PET-OMat-S (machine-learned potential) predicts that BaSrZr2Te6 (space group P-6m2) has a lowest optical phonon at the zone centre (negative if imaginary) of -71.52 cm⁻¹.
LDA gives TiSiC2 (space group P3m1) (+2% biaxial strain in the (0001) plane, other dimensions held) a calculated smallest direct gap of 1.126 eV.
PBE predicts that niobium tantalum silicide (NbTa$_{3}$Si$_{4}$) (space group Pmmm) has an energy of formation of -0.26 eV per atom.
PBEsol predicts that a sheet of GeSb2SeTe3 has a lattice constant a of 4.138 Å, a mean distance to the nearest neighbour of 2.918 Å and a height between the outermost atoms of 10.65 Å.
LDA predicts that ReMoS$_{3}$Se (space group P3m1) has a density of states within about 0.2 eV of the Fermi level of 0.380 states/eV per atom.
PBEsol predicts that ScMnBC (space group P4mm) has a density of 4.779 g/cm³, a mean distance to the nearest neighbour of 1.842 Å, a lattice constant a of 3.339 Å, a lattice constant c of 7.651 Å and a mean distance from the Mn site to its 4 nearest neighbours of 2.101 Å.
MACE-MPA-0 (machine-learned potential) predicts that indium aluminum antimonide (In$_{5}$Al$_{2}$Sb$_{7}$) (space group R3m) has a volume of 34.3 Å³ per atom.
GFN1-xTB (tight binding) predicts that indium gallium phosphide (In$_{3}$GaP$_{4}$) (space group R3m) (uniaxial strain ∥ [0001]: +3%, transverse dimensions constant) has an energy relative to the unstrained cell of 8.555 meV/atom and a uniaxial stress, positive in tension of 3.554 GPa.
SevenNet-l3i5 (machine-learned potential) gives Ru5Nb3WTi (space group Pm) (remark: without LO-TO splitting) a top optical phonon of 213 cm⁻¹.
optB88-vdW gives β′-MgAg a volume of 18.8 Å³ per atom. In experiments on it, the volume is 17.64 Å³/atom (diffraction).
r2SCAN predicts that zirconium disilicide (ZrSi$_{2}$) (space group Cmcm) has a density of states within about 0.2 eV of the Fermi level of 0.215 states/eV per atom.
LDA (VWN) gives potassium titanium hydride (KTiH$_{3}$) (space group Pm$\bar{3}$m) (lattice parameters set to KVH$_{3}$ values) a net moment of 0.00 μB per atom.
PBEsol predicts that InGaPSb (space group R3m) (-0.5% biaxial strain in the (0001) plane) has a strain normal to the (0001) plane of 0.273 %.
HSE06@PBE predicts that gallium aluminum arsenide (GaAlAs$_{2}$) (space group P$\bar{4}$m2) (-4.5% (001) biaxial strain) has a calculated band gap of 1.63 eV.
PET-OMat-S (machine-learned potential) gives B2 FeCo (space group Pm$\bar{3}$m) a longitudinal speed of sound in a polycrystal of 5.843 km/s, a transverse speed of sound in a polycrystal of 3.078 km/s and an elastic Debye temperature of 454.1 K.
PBEsol gives scandium aluminum nitride (ScAlN$_{2}$) (space group P4/mmm) (under uniaxial strain of -2% in the [100] direction) (remark: without LO-TO splitting) a top optical phonon of 626 cm⁻¹.
PBE predicts that antiperovskite Sc3InN (space group Pm-3m) (+1% biaxial strain in the (001) plane) has a density of 4.828 g/cm³, a mean distance to the nearest neighbour of 2.427 Å, a shortest distance from Sc to its first shell of neighbours of 2.224 Å, a longest distance from Sc to its first shell of neighbours of 2.258 Å and a strain normal to the (001) plane of -0.494 %.
HSE06 gives Al$_{5}$As$_{2}$Sb$_{3}$ (space group I$\bar{4}$m2) (+1% (001) biaxial strain) a calculated smallest direct gap of 1.458 eV.
vdW-DF gives intermetallic CoCu (space group P$\bar{6}$m2) (biaxially strained by +1.6% in the (10$\bar{1}$0) plane, cell otherwise fixed) a density of states within about 0.2 eV of the Fermi level of 0.987 states/eV per atom, a mean Fermi velocity of 3.284 10⁵ m/s, a spin polarisation near the Fermi level of -66.65 % and a largest spin moment on one atom of 1.613 μB.
PBE predicts that lead zirconate titanate 50/50 (Pb$_{2}$ZrTiO$_{6}$) (space group P4mm) (uniaxial strain ∥ [100]: +2%, transverse dimensions constant) (remark: doubtful) has a mean electron mass of 0.96 electron masses.
PBEsol+D3(BJ) predicts that AlBP$_{2}$ (space group P$\bar{6}$m2) (external pressure of 4.5 GPa) has a calculated band gap of 0.00 eV.
PBEsol predicts that a free-standing 2D crystal of Ga$_{2}$TeSe (uniaxial strain of +2% in the sheet plane, transverse to the shortest primitive vector) has a lowest optical phonon at the zone centre (negative if imaginary) of 47.41 cm⁻¹.
CHGNet 0.3.0 (machine-learned potential) gives rutile vanadium(IV) oxide (remark: doubtful: it relaxed to a cell whose proportions differ from the given one's by over 8%) a volume of 10.3 Å³ per atom. When it is measured, the volume is 9.77 Å³/atom (diffraction).
r2SCAN gives ScCsNa2F6 (space group I4/m) a density of 3.038 g/cm³, a mean distance to the nearest neighbour of 2.200 Å, a lattice constant a of 6.319 Å, a lattice constant c of 9.250 Å and a mean distance from the Na site to its 4 nearest neighbours of 2.649 Å.